Computed values

Crystal & Symmetry & System & Method & Remark & Result & measured \\
\hline
Mg$_{2}$GaPN$_{4}$ & No. 31 & - & r2SCAN & - & volume 11.0 Å³ per atom & - \\
Fe$_{3}$Co$_{5}$(221) surface & No. 65 & - & r2SCAN & - & adsorption energy of O by r2SCAN -0.814 eV & - \\
Pb$_{4}$ZnTiNb$_{2}$O$_{12}$ & No. 6 & neutral oxygen vacancy defect & r2SCAN & - & change of the net moment by a vacancy 0.00 μB & - \\
PtGa$_{24}$B$_{7}$N$_{32}$ & No. 1 & - & r2SCAN & - & bulk modulus 204 GPa & - \\
KLaPdO$_{3}$ & No. 71 & - & TASK & - & computed excess of the least direct gap over the band gap in TASK 0.03 eV & - \\
K$_{2}$SnSe$_{3}$(001) surface & No. 2 & - & r²SCAN+rVV10 & - & surface energy 0.27 J/m² & - \\
orthorhombic GdMn$_{2}$O$_{5}$ & - & - & r²SCAN+U & - & volume 11.2 Å³ per atom & volume = 11.14 Å³/atom (diffraction) \\
Bi2Mg4O9 & P-3c1 & - & r²SCANh & - & computed band gap 2.80 eV & - \\
Nb$_{5}$Te$_{4}$(110) surface & No. 87 & - & r2SCAN & on (110), next to Nb & energy of H2's fragments side by side in r2SCAN 0.54 eV & - \\
ordered BeSiAs$_{1.5}$P$_{0.5}$ & No. 5 & - & G0W0 with spin-orbit coupling & - & computed band gap 1.81 eV & - \\
Ti2Bi & I4/mmm & - & r²SCAN+rVV10 & - & density 8.26 g/cm³; energy above competing phases 21 meV/atom; cohesive energy 4.37 eV/atom; states at Fermi level 0.48 per eV per atom & - \\
BaLaO & No. 129 & non-spin-polarized & r2SCAN & - & volume 40.4 Å³ per atom & - \\
AsSe2 & C2 & - & r2SCAN & - & formation energy -0.10 eV per atom & - \\
ScZr$_{2}$Co(301) surface & No. 62 & non-spin-polarized & r2SCAN & - & surface energy 1.69 J/m² & - \\
Er$_{2}$TeS$_{2}$ & No. 62 & - & HSE06 & 4f levels left out & computed band gap 0.64 eV & - \\
Fe$_{3}$PdAs$_{8}$ & No. 10 & - & r2SCAN & - & shear modulus 88 GPa; Young's modulus 210 GPa & - \\
AgGaGe$_{2}$Se$_{6}$ & No. 9 & - & r2SCAN & - & formation energy -0.40 eV per atom & - \\
CrSnO$_{2}$ & No. 166 & - & r2SCAN & - & formation energy -1.77 eV per atom & - \\
Cs$_{2}$NaGdCl$_{6}$ & No. 225 & - & r2SCAN & - & volume 31.5 Å³ per atom & - \\
BaTl$_{8}$(301) surface & No. 139 & - & r²SCAN+rVV10 & - & surface energy 0.50 J/m² & - \\
Ta$_{3}$Rh & No. 223 & - & r2SCAN & - & shear modulus 118 GPa; Young's modulus 304 GPa & - \\
Sr$_{3}$TaO$_{6}$ & No. 14 & - & r²SCAN+rVV10 & - & density 5.95 g/cm³; energy above competing phases 85 meV/atom; cohesive energy 6.17 eV/atom & - \\
cubic Y$_{2}$O$_{3}$ & No. 206 & - & an estimate of Ce³⁺'s light (r²SCAN+U ΔSCF and a learned potential's force constants) & - & estimated Stokes shift of Ce³⁺ 0.46 eV; estimated width of each of Ce³⁺'s two emission bands at 300 K 293 meV & - \\
FeSn$_{23}$Ge$_{8}$Te$_{32}$ & No. 8 & - & r²SCAN+rVV10 & - & bulk modulus 37 GPa & - \\
MnFeGaO$_{4}$ & No. 74 & - & r2SCAN & - & largest atomic moment 3.87 μB; magnetisation 0.00 T; lead of parallel spins over the best other order -203 meV per magnetic atom & MnFeGaO4 (spinel, Fd-3m): saturation moment per atom = 0.119 μB (quenched) \\
Ca$_{5}$Hg$_{3}$ & No. 140 & - & r²SCAN+rVV10 & - & volume 30.1 Å³ per atom & volume = 30.81 Å³/atom (diffraction) \\
Co3Sn4 & C2/m & - & r2SCAN & - & magnetic moment 0.00 μB per atom & - \\
Hf$_{4}$CuN$_{2}$ & No. 63 & - & r2SCAN & - & bulk modulus 201 GPa & - \\
DyOBr & No. 166 & - & r²SCAN+rVV10 & - & depth of the self-trapped hole's level 1.30 eV; hole self-trapping energy 0.278 eV & - \\
LiCr$_{3}$O$_{8}$(100) surface & No. 58 & - & r²SCAN+U & - & adsorption energy of H on an anion -0.91 eV & - \\
LaMn$_{2}$P$_{2}$ & No. 139 & - & r2SCAN & - & formation energy -1.05 eV per atom & - \\
Cu$_{2}$HgSiSe$_{3}$S & No. 8 & - & r²SCAN+rVV10 & - & formation energy -0.38 eV per atom & - \\